How well do first-principles methods describe Li2V6O15 (C2/m)?

Volume: calculated: r2SCAN+U 11.32 Å³/atom | experiment: 11.55 Å³/atom (diffraction)